Formula  Symmetry  System  observed  Theory  Calculated band gap [eV]
HgCd4Se2Te3  R3m  on the lattice of HgZn4Se2Te3  -  HISS  1.35
VW3N4  Amm2  -  -  HSE03+SOC  0.00
BaPdNiSi  R3m  -  -  HSE  0.00
LaCo2B2  I4/mmm, tetragonal  biaxially strained by -1% in the (001) plane  unstrained LaCo2B2 (I4/mmm): band gap = 0 eV (metallic, no gap)  HSE  0.00
Sn2Mg2S3Se  Pmm2, orthorhombic  -  -  evGW0@r2SCAN  1.04
GaAl4Sb2As3  R3m, rhombohedral  -  -  GW (G0W0@HSE06)  1.18
TiRhAs  F-43m, cubic  +2% uniaxial deformation along [111]  -  B1WC  1.70
InGa2Te2Se  Cm, monoclinic  -  -  HISS+SOC  1.77
TiGaSi  Cmcm  -1.2% biaxial strain in the (001) plane  -  HISS  0.00
Rb2SrOsO6  Fm-3m, cubic  -  -  vdW-DF3-opt2  1.03
Hg2Mg2S3Se  Pmm2, orthorhombic  cell parameters taken from Cd2Mg2S3Se  -  HISS+SOC  2.17
Ba2SrMg  F-43m, cubic  -  -  AM05+SOC  0.00
CsK2Br3  P-3m1, trigonal  -  -  DD-r2SCANH  7.46
ordered Hf1.5Ti0.5Rh  P4mm, tetragonal  biaxially strained by -1.5% in the (001) plane  -  TASK  0.00
mercury(II) telluride  F-43m, cubic  -  band gap = 0 eV (a semimetal, at an unstated temperature)  CAM-B3LYP  2.12
La2InNiB2N2  P-4m2, tetragonal  -  -  HISS+SOC  0.00